DFT results

According to PBE+U, Cu2NiInF7 (Imma) has a total magnetic moment per atom of 0.00 μB per atom. At the DFT (r2SCAN) level, Mn5FeGe2 (Amm2) shows a total magnetic moment per atom of 2.55 μB per atom. According to DFT (PBEsol), MoMnO4 (Cmmm) has a total magnetic moment per atom of 0.41 μB per atom. According to DFT (r2SCAN), CrBiO4 (Cmcm) has a total magnetic moment per atom of 0.17 μB per atom. According to DFT-LDA, Cs3CoBr5 (I4/mcm) has a total magnetic moment per atom of 0.33 μB per atom. At the PBE+U level, Cs4SrMn3F12 (R-3m) shows a total magnetic moment per atom of 0.25 μB per atom. According to DFT (PBEsol), Cs2Cu2Cl3Br3 (Cm) (+1.6% uniaxial strain along [010]) (remark: doubtful) has a total magnetic moment per atom of 0.20 μB per atom. At the revPBE level, NiPd (Pm-3m) shows a total magnetic moment per atom of 0.54 μB per atom. According to LAK, FeNi2 (I4/mmm) has a total magnetic moment per atom of 1.41 μB per atom. Measurements on FeNi2 (alloy, Fm-3m) find a saturation moment per atom of 1.444 μB (2 K, SQUID). At the DFT-LDA level, rutile CrO2 (+0.5% uniaxial strain along [001]) shows a total magnetic moment per atom of 0.67 μB per atom. Experimentally, unstrained CrO2 (P42/mnm) has a saturation moment per atom of 0.677 μB (0 K). According to SCAN, ErGa2 (P6/mmm) (+1% biaxial strain in the (10-10) plane, other dimensions held) has a total magnetic moment per atom of 0.97 μB per atom. At the DFT (PBEsol) level, rutile NiF2 (P42/mnm) (+1.6% biaxial strain in the (001) plane) shows a total magnetic moment per atom of 0.00 μB per atom. According to MS2, MnAs (P63/mmc) (started as P63/mmc) has a total magnetic moment per atom of 1.39 μB per atom. As measured, it has a saturation moment per atom of 1.7 μB (hexagonal NiAs-type, single crystal, 0 K, magnetization). According to DFT (r2SCAN), B2 NiMn (Pm-3m) has a total magnetic moment per atom of 2.41 μB per atom. At the DFT (r2SCAN) level, cubic MgTi2O4 (remark: doubtful) shows a total magnetic moment per atom of 0.27 μB per atom. According to DFT (r2SCAN), cubic SrRuO3 has a total magnetic moment per atom of 0.45 μB per atom. In experiments on SrRuO3 (orthorhombic distorted perovskite (GdFeO3 type), Pnma), the saturation moment per atom is 0.28 μB (high-field magnetization). According to SCAN, FeGa2Te4 (P-42m) (+2% biaxial strain in the (001) plane) has a total magnetic moment per atom of 0.00 μB per atom. According to LAK, AgCuCoSn (F-43m) has a total magnetic moment per atom of 0.43 μB per atom. At the DFT (r2SCAN) level, Co3Zn2O8 (P63mc) (-0.5% biaxial strain in the (0001) plane) shows a total magnetic moment per atom of 0.23 μB per atom. According to LAK, BaFe2O4 (P6322) has a total magnetic moment per atom of 0.00 μB per atom. According to DFT (PBE), KTiOSe (Pmm2) (+1.5% biaxial strain in the (100) plane) has a total magnetic moment per atom of 0.25 μB per atom. According to DFT (PBE), Fe5Co4Ni (P4/mmm) has a total magnetic moment per atom of 2.17 μB per atom. When Fe5Co4Ni (alloy, Im-3m) is measured, the saturation moment per atom is 2.126 μB (300 K, VSM saturation at room temperature). At the hybrid DFT (HSE06) level, TiV2RuO6 (R3) shows a total magnetic moment per atom of 0.40 μB per atom. At the DFT (PBE) level, Ru2CoNi (P4/mmm) shows a total magnetic moment per atom of 0.54 μB per atom. At the DFT (PBE) level, NaCoF3 (Cmcm) shows a total magnetic moment per atom of 0.60 μB per atom. At the DFT (r2SCAN) level, TiAu2 (I4/mmm) (+1.6% biaxial strain in the (001) plane, other dimensions held) shows a total magnetic moment per atom of 0.18 μB per atom. At the WC level, MnSe (P63/mmc) shows a total magnetic moment per atom of 0.00 μB per atom. According to DFT (PBE), Fe3Co4Ni5 (Pmm2) (+3.6% shear strain between [001] and [010]) has a total magnetic moment per atom of 1.47 μB per atom. According to DFT (r2SCAN), NiWO4 (P2/c) (spins alternating (001) planes) has a total magnetic moment per atom of 0.00 μB per atom. At the hybrid DFT (HSE06) level, WNb2VO8 (Pm) (+3% uniaxial strain along [100]) shows a total magnetic moment per atom of 0.22 μB per atom. According to BLYP, FeRhGe (P-62m) has a total magnetic moment per atom of 0.92 μB per atom. At the DFT (PBEsol) level, EuMg2Bi2 (P-3m1) (+2.4% biaxial strain in the (0001) plane, other dimensions held) shows a total magnetic moment per atom of 1.40 μB per atom. Experimentally, unstrained EuMg2Bi2 (trigonal CaAl2Si2-type, P-3m1) has a saturation moment per atom of 1.36 μB (single crystal, 2 K, SQUID magnetometry).